Q: What does rev-vdW-DF2 give for Ge4S3Se [Imm2, #44]?
A: The hole mass (harmonic mean over directions) is 0.126 m_e.

Experiment gives Zn2MgO3 (alloy, P63mc) a band gap of 3.99 eV (film, optical transmission).
Task: estimate the DFT-PBE result for Zn2MgO3 [P-3m1, #164] (at 9 GPa).
Answer: calculated smallest direct gap 1.975 eV

In the lab, Na2SeO3 (P21/c) shows a volume of 14.03 Å³/atom (293 K, diffraction).
Task: estimate the PET-OMat-S (machine-learned potential) result for Na2SeO3 [P321, #150].
Answer: volume 15 Å³/atom

Task: estimate the DFT-PBEsol result for Zn4TeSSe2 [Pm, #6].
Answer: formation energy -0.6 eV/atom

Q: What does DFT-PBEsol give for L12 AgPt3 [Pm-3m]?
A: The bulk modulus is 238 GPa.

Task: estimate the DFT-PBEsol result for a sheet of NaSbSeTe (-1.2% uniaxial strain along a shortest lattice vector).
Answer: calculated smallest direct gap 0.451 eV

Q: What does MACE-MPA-0 (machine-learned potential) give for Y2Si3N4O3 melilite?
A: The shear modulus (Hill average) is 92.96 GPa, the Young's modulus (Hill average) is 235.3 GPa, the elastic constant C11 is 307.7 GPa, the elastic constant C12 is 121.5 GPa, the elastic constant C13 is 91.06 GPa and the elastic constant C33 is 287.4 GPa.

Task: estimate the DFT-PBEsol result for Al2InLa2Sb [Imm2, #44] ((001) plane strained biaxially by -1%).
Answer: longest distance from Al to its first shell of neighbours 2.634 Å and strain normal to the (001) plane 0.758 %

Task: estimate the PBE+D3(BJ) result for VMoS4 [P-3m1, #164] (ε_[1-100] = -1%, uniaxial).
Answer: density of states within about 0.4 eV of the Fermi level 0.279 states/eV per atom, spin polarisation near the Fermi level -16.61 %, largest spin moment on one atom 0.701 μB, energy relative to the unstrained cell 1.110 meV/atom and uniaxial stress, positive in tension -1.972 GPa

Q: What does DFT-PBE give for Al2GaSb2As [P3m1, #156]?
A: The shear modulus (Hill average) is 30.67 GPa, the Young's modulus (Hill average) is 76.79 GPa, the elastic constant C11 is 96.96 GPa, the elastic constant C12 is 33.00 GPa, the elastic constant C13 is 24.98 GPa and the elastic constant C33 is 104.5 GPa.

Q: What does PET-OMAD-S (machine-learned potential) give for GaInSeTe [P4/mmm, #123]?
A: The shear modulus (Hill average) is 21.93 GPa, the Young's modulus (Hill average) is 57.63 GPa, the elastic constant C11 is 72.13 GPa, the elastic constant C12 is 39.11 GPa, the elastic constant C13 is 31.46 GPa and the elastic constant C33 is 125.0 GPa.

Q: What does hybrid DFT (HSE06) give for VTiO4 [I4_1md, #109]?
A: The largest spin moment on one atom is 0.790 μB.

Q: What does PBE+U give for FeAg4SbO6 [C2/c, #15]?
A: The lattice constant a is 12.82 Å, the lattice constant b is 10.35 Å, the lattice constant c is 5.434 Å and the β of the conventional cell is 100.3 °.

As measured, unstrained Tl4V2O7 (P-3m1) has a = 5.939, c = 7.732 Å (293 K, diffraction). As measured, unstrained Tl4V2O7 (phase not stated) has a density of 8.21 g/cm³ (292 K).
Q: What does DFT-PBE give for Tl4V2O7 [P-3m1] (-1% uniaxial strain along [1-100])?
A: The lattice constant a is 6.043 Å, the lattice constant c is 7.921 Å, the density is 6.776 g/cm³, the mean distance to the nearest neighbour is 2.013 Å, the shortest distance from V to its first shell of neighbours is 1.704 Å and the longest distance from V to its first shell of neighbours is 1.814 Å.

Q: What does GFN1-xTB (tight binding) give for MoSSe [P-6m2, #187] ((0001) plane strained biaxially by +1%) (remark: doubtful: it relaxed to a cell whose proportions differ from the given one's by over 8%)?
A: The lowest optical phonon at the zone centre (negative if imaginary) is 18.23 cm⁻¹.

Task: estimate the PBE+D3 result for Hg4S2SeTe [P3m1, #156] (ordering with P3m1 symmetry, 30% of pairs unlike).
Answer: volume 30 Å³/atom

Q: What does WC give for AlGaPSb [P3m1, #156] (remark: without LO-TO splitting)?
A: The highest zone-center phonon is 417 cm-1.

Task: estimate the revPBE result for CuAu-ordered InGaSb2 [P-4m2].
Answer: volume 34 Å³/atom

Task: estimate the PW91 result for Co6TiTa [P-6m2, #187].
Answer: calculated band gap 0.0 eV

Q: What does PBE0 give for GeSiO4 [Cmmm, #65]?
A: The calculated band gap is 5.7 eV.

Q: What does r²SCAN+D3(BJ) give for TeCl2 [P42/mnm]?
A: The electron effective mass is 0.65 m_e.

Q: What does PBE+rVV10L give for a sheet of CuNi2I6 (remark: doubtful)?
A: The density of states at the Fermi level is 0.596 states/eV per atom and the spin polarisation near the Fermi level is 53.92 %.

Task: estimate the HSE06@PBE result for In4TeSeS2 [P3m1, #156] ((0001) plane strained biaxially by +1%).
Answer: calculated smallest direct gap 0.676 eV

As measured, SnMg2 (Fm-3m) has a volume of 25.73 Å³/atom (diffraction).
Task: estimate the DFT-PBE result for antifluorite SnMg2.
Answer: volume 26 Å³/atom

Task: estimate the DFT-PBEsol result for MoMgO4 [Cmcm, #63].
Answer: bulk modulus 62 GPa

Q: What does DFT (LDA) give for AlInSb2 [P3m1, #156] (remark: without LO-TO splitting)?
A: The highest zone-center phonon is 314 cm-1.

Task: estimate the DFT-PBE result for Cr2Na6O8BrCl [P4mm, #99].
Answer: formation energy -1.9 eV/atom

Q: What does DFT (r2SCAN) give for ZnSnSSe [Amm2] (at 6 GPa)?
A: The density of states within about 0.2 eV of the Fermi level is 0.229 states/eV per atom and the mean Fermi velocity is 5.303 10⁵ m/s.

Task: estimate the DFT (LDA) result for Sc2AlN3 [R3].
Answer: hole mass (harmonic mean over directions) 0.459 m_e

Q: What does DFT-PBE give for In4SbAs2P [P-42m, #111]?
A: The density is 5.195 g/cm³, the mean distance to the nearest neighbour is 2.666 Å, the lattice constant a is 6.253 Å, the lattice constant c is 6.227 Å and the mean distance from the In site to its 4 nearest neighbours is 2.706 Å.

Q: What does DFT (r2SCAN) give for Al6WNb [P4/mmm, #123] (remark: without LO-TO splitting)?
A: The highest zone-center phonon is 379 cm-1.

Q: What does PBE+U give for Ta4Fe3O13 [Cm, #8]?
A: The magnetic moment is 0.2 μB/atom.